Computed values

SrSc2PbO6 [R32] by rSCAN => calculated band gap 0.6 eV
PbNi2O3 [Cmmm], on the lattice of PbPd2O3 by r²SCAN => calculated band gap 0.0 eV
2H-aluminium phosphide, at 8 GPa by rSCAN => calculated band gap 2.2 eV [lab value: AlP (zincblende, F-43m) at ambient pressure: band gap = 2.4 eV (indirect)]
WSSe [P-3m1] by HSE06@PBE => calculated band gap 1.2 eV [lab value: WSSe (P3m1): optical gap = 1.89 eV (film, 1 layer, 4 K, reflectance contrast and photoluminescence)]
InAlN2 [P-6m2], on the lattice of ScAlN2 by r2SCAN0 => calculated band gap 2.9 eV [lab value: Al0.5In0.5N (alloy, wurtzite, P63mc): optical gap = 2.56 eV (film, sputtered on sapphire, degenerate n-type 10^20-10^21 cm-3, Burstein-Moss shifted)]
ScCu2InO4 [C2/m], +2.4% biaxial strain in the (100) plane by PBEsol => calculated band gap 1.1 eV
BaSr2Ti3O9 [P4/mmm], -1.6% biaxial strain in the (001) plane by HSE03 => calculated band gap 2.9 eV
NaLiCu2O2 [Immm] by HSEsol => calculated band gap 2.5 eV